orthorhombic MgZnO2 [#26] (-1.6% uniaxial strain along [100]) was studied in DFT-PBEsol, where its calculated smallest direct gap equals 1.988 eV. When MgZnO2 (alloy, P63mc) is measured, the band gap is 4.5 eV (film). Within DFT-PBEsol, BaSrZrSnO6 [F-43m] (+2.4% biaxial strain in the (001) plane) is found to have a calculated smallest direct gap of 3.890 eV. Within DFT-PBEsol, trigonal AlInN2 [#156] is found to have a calculated smallest direct gap of 0.932 eV. When Al0.5In0.5N (alloy, wurtzite, P63mc) is measured, the optical gap is 2.56 eV (film, sputtered on sapphire, degenerate n-type 10^20-10^21 cm-3, Burstein-Moss shifted). Within DFT (r2SCAN), Cs4BiTaCl12 [P-3m1] is found to have a calculated smallest direct gap of 1.654 eV.